Calculated properties

| formula | symmetry | case | experiment | functional | remark | result |
|---|---|---|---|---|---|---|
| Cs2NaErCl6 | Fm-3m | - | - | SOGGA | doubtful: the cells may be in different spin or electronic states, so their differences needn't come from the stated change | electronic density of states near the Fermi level (within about 0.4 eV) 0.574 states/eV per atom |
| Cu3Au-type Ni$_3$Sn | - | Ir at the Ni position (Ir$_{Ni}$), dopant: Ir, 16.7% | - | AM05 | - | electronic density of states near the Fermi level (within about 0.4 eV) 1.030 states/eV per atom |
| Ru2 Sn1 U2 | P4/mbm, No. 127 | Pb at the Sn position (Pb$_{Sn}$), 1/6 substitution | - | DFT (r2SCAN) | - | electronic density of states near the Fermi level (within about 0.4 eV) 1.838 states/eV per atom |
| ZrW4O12 | I4/mmm | - | - | rSCAN | - | electronic density of states near the Fermi level (within about 0.4 eV) 0.262 states/eV per atom |
| Al2 Ga3 N4 P1 | Cm, No. 8 | Pb at the Ga position (Pb$_{Ga}$) (next to 4 N), 1/9 substitution | - | DFT-PBEsol | - | electronic density of states near the Fermi level (within about 0.4 eV) 0.118 states/eV per atom |
| Mo1 W3 | I4/mmm, No. 139 | - | - | MGGAC | - | electronic density of states near the Fermi level (within about 0.4 eV) 0.453 states/eV per atom |
| Co1 Ni1 Zn1 Zr1 | F-43m, No. 216 | neutral Zr vacancy defect (Vac$_{Zr}$), 32-atom simulation cell | - | DFT (LDA) | - | electronic density of states near the Fermi level (within about 0.4 eV) 0.756 states/eV per atom |
| Al5 Cu3 Ir1 Ru1 | Cm, No. 8 | - | - | DFT-PBEsol | - | electronic density of states near the Fermi level (within about 0.4 eV) 0.329 states/eV per atom; energy of mixing ΔE$_{mix}$ (reference states: Ir$_2$Cu$_3$Al$_5$ and Ru$_2$Cu$_3$Al$_5$, both in space group C2/m) 2.643 meV atom⁻¹ |
| Chevrel phase CaMo$_6$S$_8$ | - | Te at the S position (Te$_{S}$) (next to 1 Ca and 3 Mo), 1/16 substitution | - | DFT (r2SCAN) | doubtful: the average over energy may be far from the value at the Fermi level itself, and can even change the other way | electronic density of states near the Fermi level (within about 0.4 eV) 0.449 states/eV per atom |
| NaTi5Se8 | C2/m | neutral Na interstitial, 28-atom cell | - | r2SCAN+SOC | - | electronic density of states near the Fermi level (within about 0.4 eV) 0.650 states/eV per atom |
| Au3 In1 Sc4 | R-3m, No. 166 | neutral antisite Sc on the Au sublattice (Sc$_{Au}$) (8-fold site), 32-atom simulation cell | - | hybrid DFT (HSE06) | - | electronic density of states near the Fermi level (within about 0.4 eV) 0.566 states/eV per atom |
| 1T-NbS$_2$ | - | Ge at the S position (Ge$_{S}$), 1/18 substitution | - | TM | - | electronic density of states near the Fermi level (within about 0.4 eV) 0.521 states/eV per atom |
| Al9 Co1 Mo2 | P1, No. 1 | neutral antisite Al on the Mo sublattice (Al$_{Mo}$) (next to 9 Al and 3 Co), 36-atom simulation cell | - | DFT (r2SCAN) | - | electronic density of states near the Fermi level (within about 0.4 eV) 0.305 states/eV per atom; spin polarization around the Fermi energy -18.42 %; total magnetic moment per cell 3.924 μB; largest local magnetic moment (spin contribution) 1.151 μB |
| Ag4 Pd1 Pt1 Y6 | I4/mmm, No. 139 | - | - | DFT (r2SCAN) | - | electronic density of states near the Fermi level (within about 0.4 eV) 0.654 states/eV per atom; energy of mixing ΔE$_{mix}$ (reference states: Y$_3$PtAg$_2$ and Y$_3$PdAg$_2$, both in space group P4/mmm) -3.030 meV atom⁻¹ |
| C1 N4 Nb1 Zr4 | R-3m, No. 166 | - | - | hybrid DFT (HSE06) | - | electronic density of states near the Fermi level (within about 0.4 eV) 0.271 states/eV per atom |
| corundum-type V2O3 | R-3c | C substituting for O, 1 in 24 | - | DFT (r2SCAN) | - | electronic density of states near the Fermi level (within about 0.4 eV) 0.456 states/eV per atom; spin polarization around the Fermi energy 97.51 %; total magnetic moment per cell 30 μB; largest local magnetic moment (spin contribution) 1.661 μB |
| Ag1 Al3 Ta2 | P6$_3$/mmc, No. 194 | neutral antisite Al on the Ag sublattice (Al$_{Ag}$), 36-atom simulation cell | - | r2SCAN+SOC | - | electronic density of states near the Fermi level (within about 0.4 eV) 0.268 states/eV per atom |
| Hf1 S2 Se3 Te1 Zr2 | Cm, No. 8 | - | - | rev-vdW-DF2 | - | electronic density of states near the Fermi level (within about 0.4 eV) 0.207 states/eV per atom; energy of mixing ΔE$_{mix}$ (reference states: HfZr$_2$Se$_3$Te$_3$ and HfZr$_2$Se$_3$S$_3$, both in space group Cm) 5.191 meV atom⁻¹ |
| Al5 Zn3 | R-3m, No. 166 | - | - | hybrid DFT (HSE06) | - | electronic density of states near the Fermi level (within about 0.4 eV) 0.284 states/eV per atom; largest normal-mode wavenumber at the simulation cell's Brillouin-zone center 333.1 cm-1 |
| TaNb14Mo | P4/mmm | neutral Nb vacancy (site 4 of 5), 32-atom cell | - | DFT (r2SCAN) | - | electronic density of states near the Fermi level (within about 0.4 eV) 1.181 states/eV per atom |
| Al1 La12 Lu2 O4 Y1 | Pmm2, No. 25 | - | - | hybrid DFT (HSE06) | - | electronic density of states near the Fermi level (within about 0.4 eV) 0.733 states/eV per atom |
| MnCoGe | P63/mmc | - | ordered moment 2.4 μB (hexagonal Ni2In-type, for Mn, NMR) | DFT (LDA) | - | electronic density of states near the Fermi level (within about 0.4 eV) 0.870 states/eV per atom; spin polarization around the Fermi energy -14.80 %; largest local magnetic moment (spin contribution) 2.228 μB |
| Hf3 S5 Te1 | P3m1, No. 156 | Cl at the S position (Cl$_{S}$) (site 3 of 5), 1/20 substitution | - | DFT (r2SCAN) | - | electronic density of states near the Fermi level (within about 0.4 eV) 0.258 states/eV per atom |
| SnZrNb2S8 | P3m1 | - | - | DFT (LDA) | - | electronic density of states near the Fermi level (within about 0.4 eV) 0.358 states/eV per atom |
| Mn1 Sc2 Si2 Ti1 | P-4m2, No. 115 | Cr at the Mn position (Cr$_{Mn}$), 1/4 substitution | - | MVS | doubtful | electronic density of states near the Fermi level (within about 0.4 eV) 0.632 states/eV per atom; spin polarization around the Fermi energy -14.24 %; total magnetic moment per cell 6.229 μB; largest local magnetic moment (spin contribution) 3.249 μB |
| As1 Pt1 | P-3m1, No. 164 | neutral Pt vacancy defect (Vac$_{Pt}$), 36-atom simulation cell | - | rev-vdW-DF2 | - | electronic density of states near the Fermi level (within about 0.4 eV) 0.425 states/eV per atom |
| Mo1 Se6 Ta1 W1 | Cm, No. 8 | - | - | r2SCAN+rVV10 | - | electronic density of states near the Fermi level (within about 0.4 eV) 0.339 states/eV per atom |
| Ga2 Mg1 Zn3 | Immm, No. 71 | In at the Mg position (In$_{Mg}$), 1/6 substitution | - | DFT (r2SCAN) | - | electronic density of states near the Fermi level (within about 0.4 eV) 0.274 states/eV per atom |
| Sc1 Se8 Zr4 | R-3m, No. 166 | neutral Se vacancy defect (Vac$_{Se}$) (4-fold site), 26-atom simulation cell | - | DFT (r2SCAN) | - | electronic density of states near the Fermi level (within about 0.4 eV) 0.440 states/eV per atom |
| CrPd6In | Pmmm | - | - | DFT-PBEsol | - | electronic density of states near the Fermi level (within about 0.4 eV) 0.934 states/eV per atom; largest local magnetic moment (spin contribution) 2.790 μB |
| Al8 Co1 Cu1 Ru6 | P4/mmm, No. 123 | - | - | DFT-PBEsol | doubtful | electronic density of states near the Fermi level (within about 0.4 eV) 0.604 states/eV per atom |
| Nb2 O3 | C2/c, No. 15 | - | - | DFT-PBEsol | - | electronic density of states near the Fermi level (within about 0.4 eV) 0.276 states/eV per atom |